| crystal | space group | case | measured | method | remark | result |
|---|---|---|---|---|---|---|
| monoclinic SbTeS | #12 | on the lattice of BiTeS | - | PET-OMAD-S (machine-learned potential) | - | lowest ω_opt(Γ) (< 0 if imaginary) 51.81 1/cm |
| rhombohedral silver indium selenide | #166 | - | AgInSe2 (I-42d): volume = 27.00 Å³/atom (diffraction) | PBEsol+D3(BJ) | - | cell volume per atom 20.8 Å^3/atom |
| triclinic HfSnPtSe3S3 | #1 | - | - | r²SCAN+rVV10 | doubtful: the cell and its end members may not have kept one structure | enthalpy of mixing ΔH_mix from the P312 end members HfSnPtS6 and HfSnPtSe6 -1.326 meV per atom |
| tetragonal LiZn2AlO4 | #121 | - | - | GGA-PBEsol | - | electron effective mass m* 0.32 mₑ |
| Ga2Ge2TeS | P2/m | - | - | r²SCAN0 | doubtful: it includes the strain energy of another functional's geometry | enthalpy of mixing ΔH_mix from the R-3m end members GaGeTe and GaGeS -2.712 meV per atom |
| tetragonal MgLa4Al | #123 | - | - | PET-MAD-S 1.6 (machine-learned potential) | doubtful: it relaxed to a cell whose proportions differ from the given one's by over 8% | arithmetic mean of the Voigt and Reuss shear moduli 10.01 GPa; VRH Young's modulus 27.24 GPa; C11 46.96 GPa; C12 45.38 GPa; C13 30.15 GPa; C33 28.43 GPa |
| tetragonal Ti3Cu2 | #139 | at 4 GPa | - | GGA-PBEsol | without LO-TO splitting | highest phonon wavenumber at q = 0 (without LO–TO splitting) 313 1/cm |
| Y2S2Se | Immm | - | - | optB86b-vdW | doubtful: it includes the strain energy of another functional's geometry | enthalpy of formation -2.17 eV per atom |